Computed values

At the r²SCAN level, Cu5Zn4Sn in P4/mmm shows a unit-cell edge length a of 3.012 Å, a c of 14.97 Å, a ρ of 8.535 g/cm3 and a mean NN distance of 2.569 Å.
At the r²SCAN level, CoNiAs in P-62m shows a unit-cell edge length a of 6.031 Å, a c of 3.391 Å, a ρ of 8.982 g/cm3, a mean NN distance of 2.301 Å and a d_min(Ni–any atom) of 2.261 Å.
According to HSE, ZnGa2SnO6 in R3 has a unit-cell edge length a of 5.137 Å, a c of 13.76 Å, a ρ of 6.647 g/cm3, a mean NN distance of 1.952 Å, a smallest first-neighbour distance of zinc of 2.027 Å and a maximum first-shell bond length around zinc of 2.257 Å.
At the HSE06+D3 level, C6H8N10O10 in P-1 (+1% biaxial strain in the (001) plane) shows a unit-cell edge length a of 6.776 Å, a lattice parameter b of 6.825 Å, a c of 8.097 Å, a ρ of 1.823 g/cm3, a mean NN distance of 1.203 Å and a smallest first-neighbour distance of hydrogen of 1.021 Å. When C6H8N10O10 (P-1) is measured, a = 6.713, b = 6.77, c = 8.138 Å (173 K, X-ray diffraction, on the paper's own axes).
According to GGA-PBEsol, Mn2Rh5Cu in I4/mmm (under 12 GPa pressure) (remark: not the ground state) has a unit-cell edge length a of 5.234 Å, a c of 7.240 Å, a ρ of 11.52 g/cm3, a mean NN distance of 2.588 Å, a smallest first-neighbour distance of copper of 2.588 Å and a maximum first-shell bond length around copper of 2.617 Å.
According to r²SCAN, CV2 in P-3m1 ([0001] axis strained uniaxially by -1.2%) has a unit-cell edge length a of 2.883 Å, a c of 4.448 Å, a ρ of 5.907 g/cm3, a mean NN distance of 2.015 Å, a smallest first-neighbour distance of carbon of 2.015 Å and a maximum first-shell bond length around carbon of 2.015 Å. In experiments on unstrained CV2 (Mo2C type, P-3m1), the density is 5.75 g/cm³ (x-ray). In experiments on unstrained CV2 (Mo2C type, pseudohexagonal, P-3m1), a = 2.906, c = 4.597 Å.
At the r2SCAN+rVV10 level, MoTaS4 in P-6m2 ([0001] axis strained uniaxially by -1%) shows a unit-cell edge length a of 3.254 Å, a c of 12.21 Å, a ρ of 6.008 g/cm3, a mean NN distance of 2.437 Å, a smallest first-neighbour distance of molybdenum of 2.422 Å and a maximum first-shell bond length around molybdenum of 2.422 Å.
At the r²SCAN level, Ca2BiScS5 in Cmc21 (under 6 GPa pressure) shows a unit-cell edge length a of 3.903 Å, a lattice parameter b of 16.39 Å, a c of 12.05 Å, a ρ of 4.261 g/cm3, a mean NN distance of 2.600 Å and a mean distance between the scandium site and the 5 closest atoms of 2.468 Å.
According to GGA-PBEsol, Fe3B in Pnma (-1% biaxial strain in the (010) plane) has a unit-cell edge length a of 5.192 Å, a lattice parameter b of 6.583 Å, a c of 4.277 Å, a ρ of 8.103 g/cm3, a mean NN distance of 2.036 Å and a smallest first-neighbour distance of iron of 2.025 Å. Experimentally, Fe3B (Pnma) has a = 5.43, b = 6.66, c = 4.45 Å (polycrystal, X-ray and electron diffraction, on the paper's own axes). Experimentally, unstrained Fe3B (tetragonal, I-4) has a density of 7.3 g/cm³.
At the r²SCAN level, YPdAu4 in R3m shows a unit-cell edge length a of 5.436 Å, a c of 13.33 Å, a ρ of 14.36 g/cm3, a mean NN distance of 2.864 Å and a d_min(Au–any atom) of 2.711 Å.
According to r²SCAN, SrCu4Sn2 in I4/mcm ((001) biaxial strain, ε = +2.4%) has a unit-cell edge length a of 8.379 Å, a c of 7.659 Å, a ρ of 7.154 g/cm3, a mean NN distance of 2.630 Å, a smallest first-neighbour distance of tin of 2.628 Å and a maximum first-shell bond length around tin of 2.775 Å. Experimentally, unstrained SrCu4Sn2 (I4/mcm) has a = 8.176, c = 7.799 Å (single crystal, diffraction).
At the GGA-PBEsol level, La2Mn4RhB4 in Fmmm shows a unit-cell edge length a of 5.236 Å, a lattice parameter b of 9.776 Å, a c of 11.11 Å, a ρ of 7.517 g/cm3 and a mean NN distance of 2.225 Å.
According to r²SCAN, Ba3La6CoCu2 in P-31m has a unit-cell edge length a of 7.402 Å, a c of 9.870 Å, a ρ of 5.076 g/cm3 and a mean NN distance of 3.159 Å.
At the r²SCAN level, BaCa2MgSnSiO8 in P3 shows a unit-cell edge length a of 5.560 Å, a c of 7.046 Å, a ρ of 4.546 g/cm3 and a mean NN distance of 1.936 Å.
According to r²SCAN, Sr2Bi2S7 in Imma (at 4 GPa) has a unit-cell edge length a of 9.980 Å, a lattice parameter b of 10.62 Å, a c of 10.30 Å, a ρ of 4.973 g/cm3, a mean NN distance of 2.628 Å and a smallest first-neighbour distance of sulfur of 2.360 Å.
At the r2SCAN+D3(BJ) level, V2MoTe6 in C2/m shows a unit-cell edge length a of 17.18 Å, a lattice parameter b of 3.551 Å, a c of 7.979 Å, a ρ of 7.099 g/cm3, a mean NN distance of 2.622 Å and a lattice parameter β (conventional cell) of 112.2 degrees.
At the r²SCAN level, TiSn3S8 in R-3m ((11-20) biaxial strain, ε = -2%) shows a unit-cell edge length a of 7.284 Å, a c of 17.14 Å, a ρ of 4.112 g/cm3, a mean NN distance of 2.495 Å, a smallest first-neighbour distance of titanium of 2.449 Å and a maximum first-shell bond length around titanium of 2.460 Å.
According to r²SCAN, thortveitite-type Mn2As2O7 (FM ordering) has a unit-cell edge length a of 6.750 Å, a lattice parameter b of 8.760 Å, a c of 4.835 Å, a ρ of 4.426 g/cm3, a mean NN distance of 1.770 Å and a lattice parameter β (conventional cell) of 102.6 degrees. In experiments on Mn2As2O7 (C2/m), a = 6.744, b = 8.755, c = 4.803 Å (295 K, powder diffraction, on the paper's own axes).
According to GGA-PBEsol, MnPt7 in I4/mmm (remark: doubtful: the k-mesh, or the interpolation on it, may be too coarse) has a unit-cell edge length a of 5.532 Å, a c of 7.744 Å, a mean NN distance of 2.752 Å, a smallest first-neighbour distance of manganese of 2.752 Å and a maximum first-shell bond length around manganese of 2.766 Å.
At the r²SCAN level, InGa4AlN6 in P3 ([0001] axis strained uniaxially by -0.5%) shows a unit-cell edge length a of 5.607 Å, a c of 5.209 Å, a ρ of 5.910 g/cm3, a mean NN distance of 1.936 Å, a smallest first-neighbour distance of indium of 2.140 Å and a maximum first-shell bond length around indium of 2.172 Å.
At the r²SCAN level, SnInO4 in I-4m2 ((110) biaxial strain, ε = -1.2%) shows a unit-cell edge length a of 4.072 Å, a c of 10.35 Å, a ρ of 5.762 g/cm3, a mean NN distance of 2.059 Å, a smallest first-neighbour distance of indium of 2.108 Å and a maximum first-shell bond length around indium of 2.238 Å.
At the r2SCAN+D3(BJ) level, C2N2O6S2 in C2/c (at 6 GPa) shows a unit-cell edge length a of 6.324 Å, a lattice parameter b of 7.322 Å, a c of 10.92 Å, a ρ of 2.794 g/cm3 and a mean NN distance of 1.347 Å.
At the GGA-PBEsol level, CoNiAl in I4mm (remark: doubtful) shows a unit-cell edge length a of 2.765 Å and a c of 8.746 Å.
According to r²SCAN, Y2Co2CIn2 in C2/m has a unit-cell edge length a of 11.31 Å, a lattice parameter b of 3.914 Å, a c of 7.410 Å, a ρ of 6.823 g/cm3, a mean NN distance of 2.215 Å and a lattice parameter β (conventional cell) of 127.2 degrees.